Calculated properties

Q: What does HISS+SOC give for Mg4RhPd2Au (R-3m) (+1% uniaxial strain parallel to [0001])?
A: The calculated energy band gap is 0.00 eV.

Q: What does PET-MAD-S 1.6 (machine-learned potential) give for BaLa3Al8 (P3m1)?
A: The bulk modulus B0 is 50 GPa.

Q: What does MS0 give for Sn6SiC (P3m1)?
A: The enthalpy of formation is 0.53 eV per atom.

Task: estimate the GAM result for yttrium orthoaluminate (P3m1).
Answer: second-order elastic constant C13 17.23 GPa, second-order elastic constant C33 33.02 GPa, second-order elastic constant C44 21.35 GPa, isotropic Poisson ratio (VRH) 0.226, speed of sound (longitudinal, polycrystalline) 5.125 km s⁻¹ and transverse elastic wave velocity in the polycrystal 3.050 km s⁻¹
When YAlO3 (Pnma) is measured, the longitudinal speed of sound is 8.13 km/s (at room temperature, from the elastic moduli and density). When YAlO3 (perovskite structure, Pnma) is measured, the transverse speed of sound is 4.57 km/s (polycrystal).

Task: estimate the PET-OMAD-S (machine-learned potential) result for Ti4Pt4PbSi3 (I-42m).
Answer: enthalpy of formation -0.85 eV per atom

Task: estimate the GGA-PBEsol result for ordered Ti0.75Hf0.25Al2 (P3m1).
Answer: second-order elastic constant C33 229.8 GPa, second-order elastic constant C44 77.84 GPa, isotropic Poisson ratio (VRH) 0.204, speed of sound (longitudinal, polycrystalline) 7.137 km s⁻¹, transverse elastic wave velocity in the polycrystal 4.354 km s⁻¹ and Debye temperature from elastic wave velocities 568.0 K

Task: estimate the r²SCAN result for NiAs-type ScTe (P63/mmc).
Answer: ρ0λ within the basal plane 28.78 10⁻¹⁶ Ω m² and out-of-plane (c-axis) ρλ product 12.68 10⁻¹⁶ Ω m²

Task: estimate the HSE result for Ti6HfAl (P-6m2).
Answer: near-Fermi-level density of states (DOS, window half-width ≈ 0.4 eV) 0.609 states/eV per atom, G_VRH 60.63 GPa, Young's modulus (Voigt–Reuss–Hill average) 155.9 GPa, maximum zone-centre phonon frequency ω_max of the modelled cell 284.3 1/cm, enthalpy of mixing ΔH_mix from the P63/mmc end members Ti3Al and Ti3Hf 82.03 meV per atom and isotropic Poisson ratio (VRH) 0.286